Computed values

When a two-dimensional crystal of monoclinic Ca2CdI6 (C2/m, monoclinic) (1 layer thick) is calculated with r2SCAN+D3(BJ), the VBM depth below vacuum is 6.91 eV. When the (0 0 1) surface of orthorhombic AuGa5Ti6 (Immm, orthorhombic) (5.9 Å thick) is calculated with DFT-r2SCAN, the work function φ is 4.04 eV. We ran HLE17 on scheelite-type europium(II) molybdate and found that its net magnetization is 1.17 μ_B/atom. When the (11-20) surface of hexagonal AgLuSn (P63mc, hexagonal) (9.2 Å thick) is calculated with optB88-vdW, the density of states N(E) averaged over approximately EF ± 0.2 eV is 0.271 states/eV per atom. When a Pt-on-Cu substitution in orthorhombic CuSc2Si3 (Fmmm, orthorhombic) (1/6 substitution) is calculated with DFT-r2SCAN, the density of states N(E) averaged over approximately EF ± 0.4 eV is 0.347 states/eV per atom. We ran DFT-HSE06 on trigonal BeCdTe3Zn (P3m1, trigonal) and found that its theoretical width of the largest electronic gap close to EF is 2.077 eV and its theoretical E_gap (HOMO-LUMO) is 2.077 eV. We ran DFT-PBEsol on a Si-on-Ge substitution (site 4 of 4) in monoclinic Fe2Ge7Y3 (P2/m, monoclinic) (1/14 substitution) and found that its substitutional energy is -0.19 eV. We ran DFT-HSE06 on a neutral missing H atom in orthorhombic Cs2H2Pd (Pnnm, orthorhombic) (30-atom simulation cell, with respect to the elemental phases) (remark: doubtful: it includes the strain energy of another functional's geometry) and found that its defect formation enthalpy ΔHf is 1.38 eV. We ran DFT-PBEsol on monoclinic AsCaP (Pm, monoclinic) (remark: doubtful: the cells may differ in a second way, such as a distortion that only some of them made, so their differences needn't come from the stated change) and found that its bulk modulus B0 is 52 GPa. We ran DFT-PBEsol on cubic Co3Ni (Pm-3m, cubic) and found that its net magnetization is 1.41 μ_B/atom. We ran DFT-r2SCAN on a neutral native C interstitial in orthorhombic CSi15 (Cmm2, orthorhombic) (32 atoms per supercell) and found that its maximum change in position of a host atom is 0.676 Å. We ran DFT-r2SCAN on a neutral Au vacancy (next to 3 As) in Ba2Au2SnAs (P-6m2) (24-atom cell) and found that its density of states N(E) averaged over approximately EF ± 0.4 eV is 0.536 states/eV per atom. When tetragonal CoFeNiPd (P4mm, tetragonal) is calculated with EAM (force field), the single-crystal elastic constant C44 is 100.4 GPa, the Hill-averaged Poisson ratio is 0.352, the longitudinal wave velocity of the polycrystalline aggregate is 5.005 km/s, the transverse elastic wave velocity in the polycrystal is 2.393 km/s and the elastic Debye temperature θD is 348.0 K. We ran DFT-r2SCAN on a K-on-Sr substitution in cubic InPd4Sr (F-43m, cubic) (25% K substitution) and found that its length of lattice vector a is 7.667 Å, its average nearest-neighbor distance at the 16-coordinate dopant site is 3.202 Å and its change in average atomic volume is -0.229 %. We ran DFT-PBEsol on the (1 0 0) surface of tetragonal NiPtRhW (I-4m2, tetragonal) (5.7 Å thick) and found that its γ_surf is 3.14 J m-2. We ran DFT-r2SCAN on tetragonal AsScY (P4/nmm, tetragonal) and found that its density of states N(E) averaged over approximately EF ± 0.2 eV is 0.733 states/eV per atom. When orthorhombic Mg2O3Zn (Cmc21, orthorhombic) is calculated with SCAN (remark: doubtful: it includes the strain energy of another functional's geometry), the formation energy from the elements is -2.53 eV per atom. We ran DFT-r2SCAN on the (0 1 0) surface of monoclinic Al3CoTi4 (Cm, monoclinic) (7.5 Å thick) and found that its γ_surf is 1.93 J m-2. When the (1 0 0) surface of orthorhombic F5K2Ti (Immm, orthorhombic) (9.9 Å thick) is calculated with DFT-HSE06, the theoretical band gap is 2.37 eV. We ran DFT-HSE06 on the (11-20) surface of Ba2CaBiO6 (R-3) (12.3 Å film) (remark: doubtful: it includes the strain energy of another functional's geometry) and found that its γ_surf is 0.77 J m-2. When monoclinic Ni3PdPt (C2/m, monoclinic) is calculated with SCAN+rVV10, the density of states N(E) averaged over approximately EF ± 0.4 eV is 0.814 states/eV per atom, the spin polarization around the Fermi energy is -55.48 % and the maximum spin magnetic moment on a single atom is 0.947 Bohr magnetons. When tetragonal Bi4TeY5 (I4/m, tetragonal) is calculated with DFT-PBEsol (remark: doubtful), the density of states N(E) averaged over approximately EF ± 0.4 eV is 0.307 states/eV per atom. We ran HSE12s on rhombohedral Se6VZr2 (R-3, rhombohedral) and found that its net magnetization is 0.19 μ_B/atom. We ran SCAN+rVV10 on cubic Cl6KV (F-43m, cubic) (remark: doubtful) and found that its orientationally averaged effective hole mass (harmonic average) is 1.959 m₀. We ran DFT-PBEsol on a Mn-on-Ir substitution in tetragonal Al3Co2Ir (P4/mmm, tetragonal) (1/4 substitution) and found that its density of states N(E) averaged over approximately EF ± 0.4 eV is 0.466 states/eV per atom, its spin polarization around the Fermi energy is -25.72 %, its net spin magnetization integrated over the cell is 0.887 Bohr magnetons and its maximum spin magnetic moment on a single atom is 1.624 Bohr magnetons. We ran DFT (LDA) on a Zn-on-Mg substitution in tetragonal MgMnSn (P4/nmm, tetragonal) (1/8 substitution) and found that its density of states N(E) averaged over approximately EF ± 0.4 eV is 0.617 states/eV per atom, its spin polarization around the Fermi energy is -33.00 %, its net spin magnetization integrated over the cell is 28 Bohr magnetons and its maximum spin magnetic moment on a single atom is 3.823 Bohr magnetons. We ran DFT-r2SCAN on CsIn3 (I-4m2) and found that its volume per atom is 35.9 Å³/atom. Experimentally, it has a volume of 34.77 Å³/atom (diffraction). We ran DFT (LDA) on a Cl-on-S substitution (site 4 of 4) in hexagonal MoS8TaV2 (P-6m2, hexagonal) (1/24 substitution) and found that its density of states N(E) averaged over approximately EF ± 0.4 eV is 0.449 states/eV per atom, its spin polarization around the Fermi energy is -12.60 %, its net spin magnetization integrated over the cell is 4.331 Bohr magnetons and its maximum spin magnetic moment on a single atom is 0.764 Bohr magnetons. We ran DFT-HSE06 on a W-on-Ta substitution in monoclinic BaTa2O6 (barium metatantalate) (C2/m, monoclinic) (1/12 substitution) (remark: doubtful: two programs disagree under PBEsol) and found that its maximum spin magnetic moment on a single atom is 0.428 Bohr magnetons. When a neutral Sc interstitial in ScPdSi (P31m) (27-atom cell) is calculated with HSE12s, the density of states N(E) averaged over approximately EF ± 0.4 eV is 0.317 states/eV per atom. When an In-on-Zn substitution (site 3 of 4) in orthorhombic SSe5Zn6 (Pmm2, orthorhombic) (1/24 substitution) is calculated with MACE-MPA-0 (machine-learned potential), the substitutional energy is 0.68 eV. When a (10-10) slab of SnAs (tin arsenide) (~10 Å thick, outermost As replaced by Au) is calculated with DFT-PBEsol (remark: doubtful), the density of states N(E) averaged over approximately EF ± 0.2 eV is 0.288 states/eV per atom.